Simulation summary

- TiNbC2 (R-3m): PBE lattice constant a 3.124 Å, lattice constant c 15.26 Å
- Sc2Ge2Te5 (P-3m1), Br substituting for Te (next to 6 Ge), 1 in 20: rev-vdW-DF2 lattice constant a 4.166 Å, lattice constant c 17.10 Å, mean distance from the doped site to its 6 nearest neighbours 3.031 Å, change in volume per atom 0.081 %
- Sb2STe2 (R3m), As_Te center (3-fold site), doped with 12.5% arsenic: PBE+D3(BJ) lattice constant a 4.089 Å, lattice constant c 28.56 Å, mean distance from the doped site to its 3 nearest neighbours 2.747 Å, change in volume per atom -3.052 %
- InBP2 (P3m1), Ge_In center, 1/9 substitution: r2SCAN lattice constant a 3.620 Å, lattice constant c 6.296 Å, mean distance from the doped site to its 4 nearest neighbours 2.333 Å, change in volume per atom -1.468 %
- Ni4AgCuSn2 (R-3m), biaxially strained by +1.6% in the (0001) plane ({111} in cubic notation): PBE lattice constant a 4.370 Å, lattice constant c 20.98 Å
- alpha-tin(II) sulfide: rVV10 lattice constant a 11.50 Å, lattice constant b 4.067 Å, lattice constant c 4.428 Å, density 4.835 g/cm³, mean distance to the nearest neighbour 2.684 Å, mean spacing of the layers 5.750 Å; vs measured: a = 3.98, b = 4.33, c = 11.18 Å (orthorhombic layered, on the paper's own axes), density = 5.2 g/cm³ (herzenbergite, from X-ray cell)
- ordered In0.5Ga0.5AlO3 (R3): PBE lattice constant a 5.054 Å, lattice constant c 13.73 Å
- Pt2Sn3 (P6_3/mmc), Bi_Sn center (6-fold site), doped with 16.7% bismuth: PBEsol lattice constant a 4.421 Å, lattice constant c 12.98 Å, mean distance from the doped site to its 6 nearest neighbours 2.932 Å, change in volume per atom 2.785 %
- ordered Sn0.125Ge0.875 (Amm2), As_Ge center (site 2 of 5), doped with 14.3% arsenic: r2SCAN lattice constant a 4.170 Å, lattice constant b 8.200 Å, lattice constant c 11.76 Å, mean distance from the doped site to its 4 nearest neighbours 2.549 Å, change in volume per atom 3.248 %
- Y2Al3SnSi (Cm), As substituting for Sn, 1 in 4: PBEsol lattice constant a 10.32 Å, lattice constant b 4.078 Å, lattice constant c 6.770 Å, mean distance from the doped site to its 9 nearest neighbours 2.857 Å, change in volume per atom -1.777 %
- platinum, Ag_Pt center, 1/27 substitution: PBE lattice constant a 3.973 Å, mean distance from the doped site to its 12 nearest neighbours 2.809 Å, change in volume per atom 0.283 %
- AlSb (F-43m): r2SCAN lattice constant a 6.183 Å, density 4.179 g/cm³, mean distance to the nearest neighbour 2.677 Å, shortest distance between two atoms 2.677 Å; vs measured: a = 6.136 Å (sphalerite, 298 K), density = 4218 kg/m³, or 4.218 g/cm³ (298 K)